Simulation summary

1. cubic barium hexaboride [Pm-3m]: rev-vdW-DF2 compression modulus 150 GPa
2. tungsten: revPBE compression modulus 298 GPa [experiment: bulk modulus 323.2 GPa (298 K, isothermal)]
3. bertrandite (Be4Si2O9H2): r2SCAN0, Reuss's bound, as under hydrostatic pressure compression modulus 76 GPa [experiment: bulk modulus 72 GPa (bertrandite, high-pressure X-ray diffraction)]
4. Cr [Im-3m]: LAK compression modulus 135 GPa [experiment: bulk modulus 160 GPa (bcc)]
5. rhombohedral perovskite lanthanum aluminate: r2SCAN+rVV10 compression modulus 206 GPa [experiment: bulk modulus 195.8 GPa (average of Carpenter et al.'s measured elastic constants)]
6. hP12-tungsten diboride: rev-vdW-DF2 compression modulus 326 GPa [experiment: bulk modulus 349 GPa (powder, ultrasonic)]
7. RbCaF3 [Pm-3m]: revPBE compression modulus 41 GPa [experiment: bulk modulus 50.33 GPa (perovskite, 298 K, adiabatic, ultrasonic pulse)]
8. orthorhombic calcium zirconate [Pnma]: BLYP compression modulus 144 GPa [experiment: bulk modulus 154 GPa (GdFeO3-type perovskite, isothermal, from high-pressure compression)]
9. dolomite CaMg(CO3)2 [R-3]: BLYP, Reuss's bound, as under hydrostatic pressure compression modulus 81 GPa [experiment: bulk modulus 94.9 GPa (dolomite)]
10. bütschliite K2CaC2O6: HSEsol compression modulus 52 GPa [experiment: bulk modulus 48.8 GPa (single crystal, 298 K, single-crystal synchrotron XRD in helium to 6 GPa)]
11. chalcopyrite silver gallium selenide: rev-vdW-DF2 compression modulus 54 GPa [experiment: bulk modulus 54.8 GPa (chalcopyrite)]
12. silicon: LDA compression modulus 96 GPa [experiment: bulk modulus 97.8 GPa]
13. rock-salt silver bromide: PET-OMAD, Reuss's bound at 300 K, on a structure that the potential relaxed and DFT didn't compression modulus 44 GPa [experiment: bulk modulus 40.6 GPa]
14. orthorhombic calcium stannate [Pnma]: BLYP compression modulus 133 GPa [experiment: bulk modulus 163 GPa (GdFeO3-type perovskite, isothermal, from high-pressure compression)]
15. tetragonal In2HgTe4 [I-42m]: HSE06+D3 compression modulus 34 GPa [experiment: bulk modulus 29.9 GPa (defect stannite, single crystal, 77 K or room temperature, ultrasonic pulse superposition)]
16. hcp Hf [P63/mmc]: MS2 compression modulus 116 GPa [experiment: bulk modulus 109 GPa (hcp)]
17. epsilon-FeSi [P213]: r2SCAN0 compression modulus 140 GPa [experiment: bulk modulus 160 GPa (B20, powder, neutron diffraction)]
18. rock-salt sodium bromide: BEEF-vdW compression modulus 19 GPa [experiment: bulk modulus 20.3 GPa (isothermal, static compression)]
19. cubic perovskite potassium manganese fluoride: r2SCAN+rVV10 compression modulus 73 GPa [experiment: bulk modulus 64.89 GPa (perovskite, single crystal, 298 K, adiabatic, ultrasonic pulse)]
20. β-lithium gallate: rVV10 compression modulus 90 GPa
21. CaCu5-type LaNi5 [P6/mmm]: PBE compression modulus 136 GPa [experiment: bulk modulus 127 GPa (hexagonal)]
22. FeAl2O4 [Fd-3m]: optB86b-vdW compression modulus 194 GPa [experiment: bulk modulus 210.3 GPa (single crystal, MHz ultrasonics)]
23. rock-salt hafnium carbide [Fm-3m]: vdW-DF3-opt2 compression modulus 250 GPa [experiment: bulk modulus 241 GPa (298 K)]
24. face-centered cubic lead: HSE06+D3 compression modulus 55 GPa [experiment: bulk modulus 45.8 GPa]